DFT results

Q: What does PBE give for ordered In₀.₅Ga₀.₅P (Cm) (under uniaxial strain of +1.5% in the [100] direction)?
A: The calculated E_g^dir is 0.645 eV.
Measurements on unstrained In0.5Ga0.5P (alloy, F-43m) find a band gap of 1.9 eV (298 K, direct, random alloy (disordered Ga/In)).

Q: What does HSE06@PBE give for ordered Cd₀.₅Zn₀.₅Se (P6₃mc) (biaxial ε_∥ = -3%, (0001) plane)?
A: The calculated E_g^dir is 1.527 eV.
In experiments on unstrained Cd0.5Zn0.5Se (alloy, F-43m), the band gap is 2.1 eV (experimental value quoted from Adachi's 2009 compilation).

Task: estimate the LDA result for Te (P3121) (remark: doubtful: the gap is so narrow that the bands may be crossed or inverted).
Answer: calculated E_g^dir 0.125 eV
In experiments on it, the band gap is 0.34 eV (crystalline Te).

Q: What does GW (G0W0@LDA) give for AgNbO3 (Pm-3m)?
A: The calculated E_g^dir is 3.100 eV.
Measurements on AgNbO3 (Pbcm) find a band gap of 2.8 eV (polycrystal, UV-vis absorption).

Task: estimate the PBEsol+U result for chalcopyrite ZnSiAs₂ (biaxial ε_∥ = -2%, (100) plane).
Answer: calculated E_g^dir 0.869 eV
Measurements on unstrained ZnSiAs2 (chalcopyrite, I-42d) find a smallest direct gap of 2.13 eV (298 K).

Q: What does PBE give for ordered Al₀.₅Ga₁.₅O₃ (R3)?
A: The calculated E_g^dir is 3.213 eV.
Experimentally, Al0.5Ga1.5O3 (alloy, monoclinic beta, C2/m) has a band gap of 5.15 eV (film, XPS energy loss onset).

Task: estimate the GLLB-SC result for a sheet of Pb₃GeSSe₂Te (uniaxial ε = +1.5% along the shortest lattice translation).
Answer: calculated E_g^dir 1.899 eV

Q: What does PBEsol give for SnGeSi₄O₁₂ (C2) (biaxial ε_∥ = -1.6%, (001) plane)?
A: The calculated E_g^dir is 3.768 eV.

Task: estimate the r²SCAN result for ordered Si₂.₅Ge₀.₅N₄ (Cc) (+2.25% shear, axes [001] and [010]).
Answer: calculated E_g^dir 4.739 eV

Q: What does HSE06@PBE give for Pb₂PTaO₆ (Amm2)?
A: The calculated E_g^dir is 2.800 eV.

Task: estimate the PBE0@PBE result for cubic AlLaO₃ (Pm3̄m) (ε = +3% along [110], all other strain components zero).
Answer: calculated E_g^dir 5.758 eV
Measurements on unstrained AlLaO3 (perovskite, R-3c) find a band gap of 5.6 eV.

Q: What does GFN1-xTB (tight binding) give for HfGeSi₄N₈ (Pm) (under uniaxial strain of +1.5% in the [010] direction)?
A: The calculated E_g^dir is 2.155 eV.

Q: What does PBE0@PBE give for a sheet of BiSbSe₃?
A: The calculated E_g^dir is 2.057 eV.

Q: What does vdW-DF-C09 give for Ge₂SbGaS₅ (P3m1) (remark: doubtful: the gap is so narrow that the bands may be crossed or inverted)?
A: The calculated E_g^dir is 0.461 eV.

Q: What does LDA give for LaBa₂SbO₆ (R3̄)?
A: The calculated E_g^dir is 3.718 eV.

Task: estimate the HSE06@PBE result for monoclinic GaAlO₃.
Answer: calculated E_g^dir 5.364 eV
As measured, GaAlO3 (alloy, R-3c) has a band gap of 6.45 eV (film, XPS energy-loss onset).

Task: estimate the GW (G0W0@PBE) result for rock-salt RbF (Fm-3m).
Answer: calculated E_g^dir 8.877 eV
In experiments on it, the band gap is 10.5 eV (rocksalt, 80 K, direct, Γ15(3/2)-Γ1 interband threshold, optical absorption).

Q: What does HSE06 give for rutile (TiO₂) (under uniaxial strain of +1% in the [001] direction)?
A: The calculated E_g^dir is 3.300 eV.
As measured, unstrained TiO2 (rutile, P42/mnm) has a smallest direct gap of 3.2 eV.

Q: What does HSE06@PBE give for ZrAl₂SrO₆ (Imm2) (biaxial ε_∥ = +0.8%, (001) plane)?
A: The calculated E_g^dir is 5.484 eV.

Q: What does PBE+D3(BJ) give for AlB₇N₆P₂ (Cm) (under 3 GPa pressure)?
A: The calculated E_g^dir is 0.790 eV.

Task: estimate the HSE06 result for PtTiRb₄Cl₁₂ (P3̄m1).
Answer: calculated E_g^dir 3.282 eV

Task: estimate the RPBE result for ZnSiS₃ (R3c) (under uniaxial strain of +2% in the [0001] direction).
Answer: calculated E_g^dir 0.317 eV

Task: estimate the PBEsol+U result for CuLiS (F4̄3m).
Answer: calculated E_g^dir 1.610 eV

Q: What does HSE06@PBE give for ordered In₀.₇₅Al₀.₂₅As (Cm) (-1.5% (001) biaxial strain, out-of-plane dimension fixed)?
A: The calculated E_g^dir is 1.020 eV.